DFT (r2SCAN) run on SnHgCs2Te4 (space group I-42m, no. 121) finished: theoretical direct gap Eg,dir = 1.451 eV
HSE12 run on CuNa2CsS2 (space group I4/mmm, no. 139), (100) face, 7.4 Å film (remark: doubtful: the cells may differ in a second way, such as a distortion that only some of them made, so their differences needn't come from the stated change) finished: theoretical direct gap Eg,dir = 2.748 eV
hybrid DFT (HSE06) run on RhBaO6I (space group P312, no. 149) finished: theoretical direct gap Eg,dir = 3.417 eV
HISS run on AlIn3As4 (space group P3m1, no. 156), (11-20) face, 6.3 Å film finished: theoretical direct gap Eg,dir = 1.834 eV
HSEsol run on Zn3Mg2S3Te2 (space group R3m, no. 160), (11-20) face, 8.2 Å film finished: theoretical direct gap Eg,dir = 2.959 eV
GW (G0W0@r2SCAN) run on NaLiTe (space group P4/nmm), (100) surface, 11.2 Å film finished: theoretical direct gap Eg,dir = 3.803 eV
DFT-PBEsol run on HgAg2GeS3Se (space group Cm, no. 8), (010) face, 7.9 Å film finished: theoretical direct gap Eg,dir = 1.550 eV
PBEsol+D3(BJ) run on At (space group Cmce, no. 64), free-standing 2D crystal, 2 layers finished: theoretical direct gap Eg,dir = 0.749 eV
HISS run on CdAs2 (space group Pna2_1, no. 33) finished: theoretical direct gap Eg,dir = 1.887 eV
hybrid DFT (HSE06) run on Sn2Ge3Se4Te (space group Cm, no. 8) finished: theoretical direct gap Eg,dir = 0.521 eV
HISS run on Ti3MgO6, (11-20) surface slab, about 8 Å thick (on the ordered crystal's own axes), with N for the outermost O finished: theoretical direct gap Eg,dir = 2.698 eV
r2SCAN+rVV10 run on AlScO3 (space group P2_1/m, no. 11) finished: theoretical direct gap Eg,dir = 5.604 eV
DFT (LDA) run on Sn3K2Te5 (space group C2/m, no. 12), (100) face, 20.4 Å film (remark: doubtful: the gap is so narrow that the bands may be crossed or inverted) finished: theoretical direct gap Eg,dir = 0.238 eV
DFT-PBEsol run on In5P4Sb (space group Imm2, no. 44), (100) face, 8.5 Å film finished: theoretical direct gap Eg,dir = 1.139 eV
hybrid DFT (HSE06) run on SrS3 (space group Aea2, no. 41) finished: theoretical direct gap Eg,dir = 2.129 eV
hybrid DFT (HSE06) run on Al4InAs3Sb2 (space group Cm, no. 8) finished: theoretical direct gap Eg,dir = 1.739 eV
DFT (r2SCAN) run on Pb2SeTe (space group Pmmn, no. 59), (100) face, 4.4 Å film finished: theoretical direct gap Eg,dir = 1.527 eV [lab value: bulk PbSe0.5Te0.5 (alloy, Fm-3m): band gap 0.3 eV (300 K, optical gap)]
hybrid DFT (HSE06) run on Cd2HgTe3 (space group Imm2), (010) surface, 6.9 Å film finished: theoretical direct gap Eg,dir = 1.844 eV
DFT-PBEsol run on SnSTe (space group Imma, no. 74), (110) face, 8.3 Å film finished: theoretical direct gap Eg,dir = 0.456 eV
r2SCAN+SOC run on ScSeS (space group C2/m), (110) surface, 14.5 Å film finished: theoretical direct gap Eg,dir = 0.957 eV
GAM run on CdZrF6 (space group Fm-3m), (001) surface, 4.2 Å film finished: theoretical direct gap Eg,dir = 4.601 eV
DFT (LDA) run on HfGeO4 (space group P-421m), (100) surface, 6.9 Å film finished: theoretical direct gap Eg,dir = 3.109 eV
hybrid DFT (HSE06) run on LaBaNO (space group Pca2_1, no. 29), (100) face, 7.4 Å film finished: theoretical direct gap Eg,dir = 1.426 eV
HSE12s run on SrGeTeO6 (space group P312, no. 149), (11-20) face, 5.1 Å film finished: theoretical direct gap Eg,dir = 4.219 eV